First-principles data

PbGeO₂ in P4/nmm, #129 by hybrid DFT (HSE06) => calculated energy gap 2.18 eV
intermetallic Zr₃Sn in Fm3̄m, #225 by DFT (r2SCAN) => calculated energy gap 0.00 eV; vs experimental value: Zr3Sn (A15, Pm-3n): band gap = 0 eV (a metal, no gap)
Cu, -0.8% axial strain in the [110] direction by DFT-PBE => calculated energy gap 0.00 eV; vs experimental value: unstrained Cu (Fm-3m): band gap = 0 eV (a metal, no gap)
Mg₅Cd₂O₇ (magnesium cadmium oxide) in I4/mmm, #139, +3% biaxial strain in (001), no Poisson relaxation by DFT-PBE => calculated energy gap 1.15 eV
CsLuS₂ (cesium lutetium sulfide) in R3̄m, #166 by revTPSS => calculated energy gap 1.82 eV
Bi2YAlO6 in P4/mmm by HSEsol => calculated energy gap 0.70 eV
ZnSe (zinc selenide), +2% (111) biaxial strain by PBEsol+D3 => calculated energy gap 0.85 eV; vs experimental value: unstrained ZnSe (F-43m): band gap = 2.6 eV (300 K)
InGa₅N₆ (indium gallium nitride) in Cm, #8 by HSE06@PBE => calculated energy gap 2.42 eV
HfZrMo2N4 in P-6m2, +2% biaxial strain in the (0001) plane by DFT-PBE => calculated energy gap 0.00 eV
HfZrSi₂O₈ in I4̄m2, #119 by LAK => calculated energy gap 5.32 eV
cubic perovskite CaHfO₃ by hybrid DFT (HSE06) => calculated energy gap 5.29 eV
cubic SrNbO₃, -3% axial strain in the [001] direction by DFT-PBEsol => calculated energy gap 0.00 eV
SiGe in R3m, #160 by GFN1-xTB (tight binding) => calculated energy gap 0.29 eV; vs experimental value: Si0.5Ge0.5 (alloy, amorphous): optical gap = 1.43 eV (film, hydrogenated a-Si,Ge:H, about 50 at.% Ge, magnetron sputtered, Tauc plot)
ZnSn₃O₄ (zinc tin oxide) in P4mm, #99, 1 GPa by HSE06@PBE => calculated energy gap 1.43 eV
Mn2PdAu in Fm-3m by r²SCAN+rVV10 (remark: not the ground state) => calculated energy gap 0.00 eV
Sn₃HfF₁₀ (tin hafnium fluoride) in Pmmm, #47 by DFT (LDA) => calculated energy gap 2.12 eV